{"formula": "monoclinic Sb4N3F3", "sg": "C2/m, no. 12", "case": "at 3 GPa", "xc": "DFT (PBEsol)", "volume [A^3/atom]": 15}
{"formula": "YF3", "sg": "R-3c", "xc": "hybrid DFT (HSE06)", "calculated smallest valence-to-conduction band gap at the same k-point [eV]": 9.278}
{"formula": "HfSnS2Se2", "case": "sheet, +3% uniaxial strain in its plane, at right angles to a shortest lattice vector, other dimensions held", "xc": "DFT (r2SCAN)", "remark": "doubtful", "vacuum work function [eV]": 6.1}
{"formula": "monoclinic HgZn5S4Se2", "sg": "Cm, no. 8", "case": "(001) in-plane biaxial strain of +1.5%", "xc": "SevenNet-0+D3(BJ) (machine-learned potential)", "ΔE vs. the undeformed cell [meV/atom]": 3.477, "half-trace of the in-plane stress tensor (compression negative) [GPa]": 1.697}
{"formula": "RuPdGe2", "sg": "P21", "case": "+1.2% biaxial strain in the (001) plane", "xc": "DFT (PBE)", "ΔE vs. the undeformed cell [meV/atom]": 1.928, "half-trace of the in-plane stress tensor (compression negative) [GPa]": 1.708}
{"formula": "rhombohedral lithium bismuthate (LiBiO3)", "sg": "R-3, no. 148", "xc": "SevenNet-0+D3(BJ) (machine-learned potential)", "Hill-averaged shear modulus GH [GPa]": 24.18, "modulus of elasticity (Hill average) [GPa]": 65.15, "single-crystal elastic constant C11 [GPa]": 155.5, "single-crystal elastic constant C12 [GPa]": 73.62, "single-crystal elastic constant C13 [GPa]": 31.14, "single-crystal elastic constant C33 [GPa]": 93.59}
{"formula": "Sn3Ge3Si2", "sg": "P3m1", "case": "-0.5% biaxial strain in the (11-20) plane", "xc": "GFN1-xTB (tight binding)", "volume [A^3/atom]": 26}
{"formula": "perovskite calcium manganese oxide", "sg": "Pnma, no. 62", "xc": "mBJ", "remark": "not the ground state", "largest local magnetic moment (spin contribution) [μ_B]": 2.498, "observed": "ordered moment = 2.75 μB (orthorhombic perovskite, for Mn)"}
{"formula": "Zn2SeTe", "sg": "P3m1", "case": "-2.4% uniaxial strain along [0001]", "xc": "DFT (r2SCAN)", "lattice constant a [angstrom]": 4.185, "c [angstrom]": 20.02, "theoretical density [g cm⁻³]": 5.536, "average nearest-neighbor distance ⟨dNN⟩ [angstrom]": 2.499, "shortest bond length from Se to its first coordination sphere [angstrom]": 2.431, "longest Se–neighbour distance in the first coordination sphere [angstrom]": 2.514}
{"formula": "GeSi5N8", "sg": "Pm", "xc": "DFT (PBEsol)", "static εr": 8}
{"formula": "orthorhombic TaNbP2", "sg": "Pmm2, no. 25", "case": "(010) in-plane biaxial strain of -1.5%", "xc": "DFT (PBEsol)", "density of states within about 0.2 eV of the Fermi energy [states/eV per atom]": 0.109, "ΔE vs. the undeformed cell [meV/atom]": 7.608, "half-trace of the in-plane stress tensor (compression negative) [GPa]": -5.170}
{"formula": "ZrHf3N4", "sg": "Cmmm", "xc": "PET-OMat-S (machine-learned potential)", "lowest zone-centre optic mode frequency (negative when imaginary) [cm^-1]": 111.3}
{"formula": "orthorhombic Rb4Co3ZnF12", "sg": "Cmmm, no. 65", "xc": "PBE+U", "volume [A^3/atom]": 15}
{"formula": "orthorhombic SiGe", "sg": "Pmma, no. 51", "xc": "DFT (PBEsol)", "calculated smallest valence-to-conduction band gap at the same k-point [eV]": 0.493}
{"formula": "tetragonal SnMgO2", "sg": "P4mm, no. 99", "xc": "HSE06@PBE", "calculated smallest valence-to-conduction band gap at the same k-point [eV]": 2.786}
{"formula": "trigonal V6PN2", "sg": "P-31m, no. 162", "xc": "DFT (PBEsol)", "bulk elastic modulus [GPa]": 233}
{"formula": "Cs3K3O2Br2", "sg": "Fmmm", "case": "on the lattice of Cs3Rb3O2Br2", "xc": "HSE06@PBE", "calculated smallest valence-to-conduction band gap at the same k-point [eV]": 1.705}
{"formula": "orthorhombic TiVO4", "sg": "Pmn21, no. 31", "case": "(001) in-plane biaxial strain of +0.5%", "xc": "DFT (PBEsol)", "magnetic moment [μB per atom]": 0.2}
{"formula": "hexagonal RbAlSiO4", "sg": "P63, no. 173", "xc": "DFT (PBEsol)", "heat of formation [eV/atom]": -2.9}
{"formula": "InAl3P4", "sg": "R3m", "case": "+1.5% biaxial strain in the (10-10) plane, other dimensions held", "xc": "DFT (PBE)", "average nearest-neighbor distance ⟨dNN⟩ [angstrom]": 2.424, "shortest bond length from In to its first coordination sphere [angstrom]": 2.520, "longest In–neighbour distance in the first coordination sphere [angstrom]": 2.608}
{"formula": "rocksalt lithium chloride", "case": "uniaxially strained by -1.6% along [001]", "xc": "PET-OMat-S (machine-learned potential)", "volume [A^3/atom]": 17, "observed": "unstrained LiCl (Fm-3m): volume = 17.00 Å³/atom (diffraction)"}
{"formula": "trigonal TaMoS2Se2", "sg": "P3m1, no. 156", "case": "strained +2.25% in shear between [1-100] and [11-20]", "xc": "PBE+D3(BJ)", "average nearest-neighbor distance ⟨dNN⟩ [angstrom]": 2.468, "shortest bond length from Se to its first coordination sphere [angstrom]": 2.531, "longest Se–neighbour distance in the first coordination sphere [angstrom]": 2.589}
{"formula": "MgMnTe2", "sg": "R3m", "xc": "DFT (PBEsol)", "remark": "not the ground state; doubtful", "average electron effective mass [m₀]": 3.10}
{"formula": "W2SSe3", "sg": "P-6m2", "case": "-1% uniaxial strain along [11-20]", "xc": "PET-MAD-S 1.6+D3(BJ) (machine-learned potential)", "volume [A^3/atom]": 20}
{"formula": "trigonal Al4Se3S", "sg": "P3m1, no. 156", "xc": "optB88-vdW", "heat of formation [eV/atom]": -0.9}
{"formula": "orthorhombic Ba4RuCoO8", "sg": "Cmmm, no. 65", "xc": "PBE+U", "magnetic moment [μB per atom]": 0.0}
{"formula": "orthorhombic ZrHfNbN3", "sg": "Imm2, no. 44", "case": "in the ZrTiNbN3 lattice", "xc": "DFT (PBEsol)", "density of states within about 0.2 eV of the Fermi energy [states/eV per atom]": 0.313}
{"formula": "Ge2SSe", "sg": "Pmc21", "xc": "rev-vdW-DF2", "theoretical density [g cm⁻³]": 4.785, "average nearest-neighbor distance ⟨dNN⟩ [angstrom]": 2.486}
{"formula": "monoclinic Hf2Ti2NbN5", "sg": "Cm, no. 8", "case": "uniaxially strained by +2% along [001]", "xc": "DFT (PBE)", "density of states within about 0.2 eV of the Fermi energy [states/eV per atom]": 0.319}
{"formula": "zincblende cadmium monosulfide", "sg": "F-43m, no. 216", "case": "(110) in-plane biaxial strain of +1.5%", "xc": "DFT (PBEsol)", "remark": "doubtful", "⟨ε∞⟩": 6.539, "long-wavelength index of refraction (isotropic average)": 2.557, "observed": "unstrained CdS (hawleyite, F-43m): refractive index = 2.5 (at 589 nm); unstrained CdS (zincblende, F-43m): electronic permittivity = 5.27"}
{"formula": "rhombohedral tungsten(IV) sulfide", "case": "at 0.5 GPa", "xc": "DFT (LDA)", "remark": "without LO-TO splitting", "maximum zone-center phonon frequency (no LO-TO splitting) [cm^-1]": 437, "observed": "WS2 (P63/mmc): highest zone-centre phonon = 438 cm⁻¹ (at 300 K, by infrared reflectance, on a pressed pellet)"}
{"formula": "W2ReS6", "case": "ultrathin sheet", "xc": "DFT (PBEsol)", "vacuum work function [eV]": 4.0}